Computed values

| compound | symmetry | case | theory | remark | result | experiment |
|---|---|---|---|---|---|---|
| monoclinic HfSnSe2Te2 | C2/m | - | TM | - | density of states within about 0.2 eV of the Fermi energy 0.408 states/eV per atom | - |
| orthorhombic scandium digermanide | Cmcm | (100) face, 3.9 Å thin film | HSE06 | - | calculated bandgap 0.00 eV | bulk ScGe2 (Cmcm): band gap 0 eV (a metal, no gap) |
| MgZr6Al | P4/mmm | - | r2SCAN+SOC | - | density of states within about 0.4 eV of the Fermi energy 0.887 states/eV per atom | - |
| monoclinic zinc cyanamide | C2 | zirconium atom occupying a zinc lattice site (Zr(Zn)), 1 of 8 replaced | r2SCAN | - | lattice parameter a 10.20 Å; cell length b 8.829 Å; lattice parameter c 5.413 Å; average bond length at the dopant site (4 nearest neighbors) 2.185 Å; relative change in volume per atom -1.533 % | - |
| hexagonal TiMo7N8 | P-6m2 | antimony atom occupying a molybdenum lattice site (Sb(Mo)) (site 3 of 4), 4.76% Sb substitution | r2SCAN | - | density of states within about 0.4 eV of the Fermi energy 0.383 states/eV per atom | - |
| orthorhombic B10N8AsP | C222 | - | HSE06 | - | mass per unit volume 3.889 g/cc; mean nearest-neighbor separation 1.629 Å; lattice parameter a 3.809 Å; cell length b 19.19 Å; lattice parameter c 3.809 Å; average nearest-neighbor distance around P (CN = 4) 1.860 Å | - |
| tetragonal Mg4Au5Al | P4/mmm | neutral gold vacancy (V(Au)) (site 1 of 3), 40-atom host supercell | BEEF-vdW | doubtful | density of states within about 0.4 eV of the Fermi energy 0.263 states/eV per atom | - |
| rhombohedral Ru2CoNi2Al3 | R3m | - | PBEsol | - | density of states within about 0.2 eV of the Fermi energy 0.754 states/eV per atom; spin polarisation near the Fermi level -49.79 %; maximum site-projected spin moment 1.691 Bohr magnetons | - |
| ScRhGe | Pnma | - | r2SCAN+SOC | - | density of states within about 0.4 eV of the Fermi energy 0.421 states/eV per atom | - |
| orthorhombic Zr2AuB2 | Cmmm | - | HSE06 | - | calculated bandgap 0.00 eV | - |
| tetragonal Li2Bi2ZrO4Se2 | I4/mmm | - | PBEsol | - | volume 15.3 Å³/atom | - |
| tetragonal Nb8Ir | I4/mmm | (100) face, 4.8 Å thin film | MS1 | - | density of states within about 0.2 eV of the Fermi energy 1.053 states/eV per atom | - |